monoclinic ZrTiO<sub>4</sub> (zirconium titanate) (space group No. 12) by MACE-MPA-0+D3(BJ) (machine-learned potential) → cell volume per atom 13.1 Å3/atom
Zn2GaIn3O8 (space group R-3m) by DFT-PBE → cell volume per atom 12.7 Å3/atom
Sb2S3 (space group Pnma) by PET-MAD-S 1.6+D3(BJ) (machine-learned potential) → cell volume per atom 24.5 Å3/atom [measured: volume 24.41 Å³/atom (diffraction)]
orthorhombic Sn<sub>6</sub>SiGeO<sub>16</sub> (space group No. 47) by rigid-ion Morse (force field) → cell volume per atom 11.2 Å3/atom
Heusler MnFe<sub>2</sub>Si by DFT (LDA) → cell volume per atom 10.3 Å3/atom [measured: volume 10.92 Å³/atom (diffraction)]
monoclinic Ga<sub>6</sub>NP<sub>2</sub>As<sub>3</sub> (space group No. 8) by DFT-r2SCAN → cell volume per atom 19.7 Å3/atom
HgZnTe2 (space group R3m) by DFT-PBEsol → cell volume per atom 31.0 Å3/atom
orthorhombic SnGeSi<sub>2</sub>O<sub>8</sub> (space group No. 44) by DFT-PBEsol → cell volume per atom 9.3 Å3/atom
monoclinic PbCdSeTe (space group No. 8) by SevenNet-0 (machine-learned potential) → cell volume per atom 29.1 Å3/atom
orthorhombic TiTaSi<sub>4</sub> (space group No. 22) by SevenNet-l3i5 (machine-learned potential) → cell volume per atom 14.5 Å3/atom
tetragonal Co<sub>2</sub>AlFe (space group No. 123) by EAM (force field) → cell volume per atom 12.1 Å3/atom
Zn4SeS3 (space group P-43m) by DFT-PBEsol → cell volume per atom 20.0 Å3/atom
LiPSe2 (space group Cc) by DFT-r2SCAN → cell volume per atom 21.8 Å3/atom
orthorhombic Pt<sub>3</sub>Cu (space group No. 47) by DFT-PBE → cell volume per atom 14.8 Å3/atom
orthorhombic SiGe (space group No. 45) by DFT-PBEsol → cell volume per atom 19.4 Å3/atom
Hf2ZrTiN4Br4 (space group Fmm2) by r2SCAN+D3(BJ) → cell volume per atom 20.4 Å3/atom